Formula, Symmetry, System, Method, Remark, Result, lab value
Cs6TiVO7, Pc, -, DFT-r2SCAN, -, largest local magnetic moment (spin contribution) 0.900 μB, -
PtPdSe4, P21/c, +1% biaxial strain in the (001) plane, DFT-HSE06, -, computed energy band gap 0.7 eV, -
ordered MgSe0.5S0.5, P4/mmm, -, PET-OMat-S (machine-learned potential), -, formation enthalpy -1.3 eV/atom, -
NaCl-type SnSb, -, "+2.4% biaxial strain parallel to (001), zero out-of-plane strain", PBE+D3(BJ), -, "near-Fermi-level density of states (DOS, window half-width ≈ 0.2 eV) 0.487 states/eV per atom; average Fermi velocity 12.78 10⁵ m/s; strain-induced change in total energy 15.07 meV atom⁻¹; direction-averaged in-plane stress σip (positive for tension) 3.194 GPa", -
VH2, Fm-3m, constrained to the TiH2 lattice, DFT-r2SCAN, doubtful; without LO-TO splitting, highest Γ-point phonon frequency 1244 cm^-1, -
SrPbTi2O6, P4/mmm, ordered P4/mmm structure with 67% unlike-atom pairs, PET-OMAD-S (machine-learned potential), -, energy relative to the Fm-3m ordering 0.460 meV atom⁻¹, -
CuPt-ordered InP0.5As0.5, -, -, DFT (LDA), -, frequency of the lowest Γ-point optical mode (negative values denote imaginary frequencies) 46.53 cm^-1, -
ZnN2H4Te, P2_1, -, DFT-PBEsol, -, lattice constant a 4.129 Å; b-axis lattice constant 6.836 Å; c lattice constant 7.378 Å; ρ 3.642 g/cm3; mean nearest-neighbour (NN) spacing 1.361 Å; angle β between the conventional lattice vectors a and c 99.81 °, "a = 4.222, b = 6.906, c = 7.303 Å (powder, X-ray diffraction, on the paper's own axes)"